Simulation summary

Cu8Lu7Pt16Si (P4/mmm, no. 123) | DFT-r2SCAN | heat of formation: -0.85 eV/atom
Ac2Si2S7 (P-1) | DFT-r2SCAN | heat of formation: -1.58 eV/atom
CaCsSb (P4/nmm, no. 129) | r2SCAN+rVV10 | heat of formation: -1.03 eV/atom
O9Ru2Si2 (Cm, no. 8) | r2SCAN+rVV10 | heat of formation: -1.91 eV/atom
Ge2Zr (P6_222, no. 180) | DFT-HSE06 | heat of formation: -0.56 eV/atom
AsLiO6Te (R3, no. 146) | r2SCAN+rVV10 | heat of formation: -1.42 eV/atom
CaAl2O4 (Pmmn) | DFT-r2SCAN | heat of formation: -3.31 eV/atom [experimental value: CaAl2O4 (P21/c): formation enthalpy -2320 kJ/mol (298 K, thermochemical tables)]
La10Os7Ir3Si10 (P21) | DFT-r2SCAN | heat of formation: -0.75 eV/atom
Al7BC28N8Si28 (P3m1, no. 156) | DFT-HSE06 | heat of formation: -0.51 eV/atom
MgZnTeSe (R3m) | DFT-HSE06 | heat of formation: -1.01 eV/atom
MgMoO3 (P-1) | r2SCANh | heat of formation: -2.38 eV/atom
B6Hf2MgNa (P-3m1, no. 164) | DFT-r2SCAN | heat of formation: -0.63 eV/atom
Hg4Ti6Ta4O25 (P2/c) | r2SCAN+U | heat of formation: -2.72 eV/atom
BCNa (P6_3/mmc, no. 194) | DFT-r2SCAN | heat of formation: -0.13 eV/atom
N11Si9 (P6/m, no. 175) | DFT-r2SCAN | heat of formation: -1.11 eV/atom
Bi3Mn2SbSeS7 (Cm) | r2SCAN+rVV10 | heat of formation: -0.61 eV/atom